First-principles data

Task: estimate the LDA result for Hg₄BeTe₅ (Imm2).
Answer: density 7.808 g/cm³, mean distance to the nearest neighbour 2.643 Å, lattice constant a 4.427 Å, lattice constant b 22.16 Å, lattice constant c 6.285 Å and mean distance from the Be site to its 4 nearest neighbours 2.471 Å

Q: What does r2SCAN give for Sr₂TiNbO₆ (P4/mmm) (with the lattice vectors of Sr₂ZrNbO₆)?
A: The density of states within about 0.2 eV of the Fermi level is 0.231 states/eV per atom.

Q: What does AM05 give for Cd₃B₂Pb₃C₂ (P6̄m2)?
A: The volume is 19.0 Å³ per atom.

Task: estimate the PBE result for rutile-type RuO₂ (under biaxial strain of +1% in the (001) plane).
Answer: computed band gap 0.00 eV
Experimentally, unstrained RuO2 (P42/mnm) has a band gap of 0 eV (a metal, no gap).